Measurements on unstrained Cu2ZnSiS4 (Pmn21) find a volume of 18.26 Å³/atom (296 K, diffraction). Calculations on wurtz-stannite CZSiS (+1.5% biaxial strain in the (001) plane) with PET-MAD-S 1.6 (machine-learned potential) yield a volume of 18.3 Å³/atom.

Calculations on TaMo4 (I4/mmm) with hybrid DFT (HSE06) yield a volume of 15.9 Å³/atom.

Calculations on tetragonal AgHg₂InTe₄ (silver mercury indium telluride) (I4̄2m) with MS0 yield a volume of 33.8 Å³/atom.

In the lab, NaH2N (Fddd) shows a volume of 11.79 Å³/atom (diffraction). Calculations on tetragonal NaH₂N (P4̄2₁m) with DFT (LDA) yield a volume of 8.7 Å³/atom.

Calculations on rhombohedral CdMn₂ZrO₆ (cadmium manganese zirconium oxide) (R3) with DFT (r2SCAN) yield a volume of 11.4 Å³/atom.

With DFT (LDA), we obtain for monoclinic In₃GaAlSb₅ (indium gallium aluminum antimonide) (Cm) a volume of 31.3 Å³/atom.

Experiment gives unstrained Y6WO12 (R-3) a volume of 13.48 Å³/atom (diffraction). With hybrid DFT (HSE06), we obtain for Y6WO12 (R-3) (-2.4% uniaxial strain along [0001]) a volume of 13.3 Å³/atom.

Calculations on rhombohedral BeZn₃S₄ (beryllium zinc sulfide) (R3m) with DFT (r2SCAN) yield a volume of 18.3 Å³/atom.

Calculations on rhombohedral BSe (boron monoselenide) (R3̄m) with r2SCAN+D3(BJ) yield a volume of 16.2 Å³/atom.

With DFT (r2SCAN), we obtain for monoclinic Pb₂CdSnSe₄ (lead cadmium tin selenide) (P2/m) a volume of 27.2 Å³/atom.

With DFT (r2SCAN), we obtain for orthorhombic In₃GaP₄ (indium gallium phosphide) (Amm2) a volume of 25.6 Å³/atom.

Calculations on monoclinic LiAgAl₂Te₂Se₂ (C2) with hybrid DFT (HSE06) yield a volume of 26.8 Å³/atom.

Calculations on rhombohedral Ga₅Al₂As₄Sb₃ (R3m) (-1.5% biaxial strain in the (10-10) plane) with GAM yield a volume of 26.9 Å³/atom.

Experimentally, CoPt3 (Pm-3m) has a volume of 14.06 Å³/atom (diffraction). Calculations on tetragonal intermetallic CoPt₃ (I4/mmm) with DFT-PBEsol yield a volume of 14.1 Å³/atom.

Calculations on orthorhombic HfNbGe₂ (hafnium niobium germanide) (Imm2) with PET-OMat-S (machine-learned potential) yield a volume of 19.6 Å³/atom.

Calculations on tetragonal intermetallic La₃AuZn₂ (P4/mmm) with DFT (r2SCAN) yield a volume of 26.6 Å³/atom.

With DFT (LDA), we obtain for monoclinic NbTeS₄ (C2/m) a volume of 20.8 Å³/atom.

Calculations on monoclinic intermetallic La₂Rh₂Ag (P2/m) (-2.4% biaxial strain in the (001) plane) with hybrid DFT (HSE06) yield a volume of 23.1 Å³/atom.

Calculations on orthorhombic Fr₂Rb₆Te₃Se (Fmm2) with DFT (r2SCAN) yield a volume of 52.7 Å³/atom.

Calculations on orthorhombic Ca₂MgSe₃ (calcium magnesium selenide) (Immm) with r2SCAN+D3(BJ)-ATM yield a volume of 23.9 Å³/atom.

Calculations on cubic In₄Sb₃Bi (P4̄3m) (+1.5% biaxial strain in the (001) plane) with BEEF-vdW yield a volume of 39.0 Å³/atom.

Calculations on tetragonal Cs₂RbTlCl₄ (cesium rubidium thallium chloride) (I4/mmm) (+1% uniaxial strain along [001]) with r2SCAN0 yield a volume of 39.1 Å³/atom.

Calculations on orthorhombic In₂B₃N₂Sb₃ (Imm2) with DFT (r2SCAN) yield a volume of 18.0 Å³/atom.

With HSE03, we obtain for rhombohedral ScInS₂ (scandium indium sulfide) (R3̄m) a volume of 22.8 Å³/atom.